DFT results

With PET-OMAD-S (machine-learned potential), we obtain for rhombohedral aluminium (Al) (R-3m) an elastic constant C44 of 23.99 GPa, a Poisson's ratio (Hill average) of 0.320, a longitudinal speed of sound in a polycrystal of 6.637 km/s, a transverse speed of sound in a polycrystal of 3.418 km/s and an elastic Debye temperature of 449.8 K. Experiment gives Al (Fm-3m) a Poisson's ratio of 0.345 (293 K, isotropic aggregate), a longitudinal speed of sound of 6.42 km/s (polycrystal, 295 K) and a transverse speed of sound of 3.04 km/s (298 K). Experiment gives Al (phase not stated) a Debye temperature of 428 K (low temperature limit).